1. Ga<sub>4</sub>ScYN<sub>6</sub> in Cm: PBE formation energy -0.8 eV per atom
2. SnSrNa<sub>2</sub>O<sub>4</sub> in P-6m2, -1.6% [0001] uniaxial strain: PBE calculated smallest direct gap 1.004 eV
3. lead zirconate titanate 50/50 in Pmm2, initial symmetry Pmm2: PBEsol calculated smallest direct gap 2.311 eV
4. alpha-tantalum metal: PBEsol bulk modulus 209 GPa [experiment: bulk modulus 200 GPa (bcc)]
5. AlPtCoTi in P4mm: MACE-MPA-0 (machine-learned potential) lowest optical phonon at the zone centre (negative if imaginary) 126.0 cm⁻¹
6. CuAu-type BiLi: PET-OMAD-S (machine-learned potential) volume 23 Å³ per atom
7. HfSiO4 in P-3m1: PBE lattice constant a 5.552 Å, lattice constant c 10.19 Å, density 3.304 g/cm³, mean distance to the nearest neighbour 1.748 Å [experiment: HfSiO4 (hafnon (zircon type), I41/amd): density 6.97 g/cm³]
8. InSbSeTe<sub>2</sub>, 2D form: PBE calculated band gap 0.6 eV
9. VCrSr<sub>2</sub>O<sub>6</sub> in Fm-3m: PET-OMat-S (machine-learned potential) volume 12 Å³ per atom
10. lithium metagermanate in Cmc2<sub>1</sub>, (001) plane strained biaxially by -1.6%: PBEsol+D3 calculated smallest direct gap 3.804 eV [experiment: unstrained Li2GeO3 (Cmc21): optical gap 6.0 eV]
11. Al<sub>4</sub>TeSe<sub>2</sub>S in P3m1, +0.8% [1-100] uniaxial strain: PBE+D3(BJ) volume 25 Å³ per atom
12. FeCoPtNi in Pmm2, +1.6% uniaxial strain along [010]: PET-OMat-S (machine-learned potential) volume 12 Å³ per atom
13. monoclinic HfO2 in P21/c, +1% biaxial strain in the (001) plane: PW91 volume 12 Å³ per atom [experiment: unstrained HfO2 (P21/c): volume 11.53 Å³/atom (diffraction)]
14. Ga<sub>3</sub>In<sub>2</sub>N<sub>5</sub> in R3m: PBEsol volume 13 Å³ per atom
15. Co<sub>8</sub>MnPrGe<sub>2</sub> in I4<sub>1</sub>/amd: PBE volume 13 Å³ per atom
16. magnesium dichloride, 2D form: LDA ionization potential 8.2 eV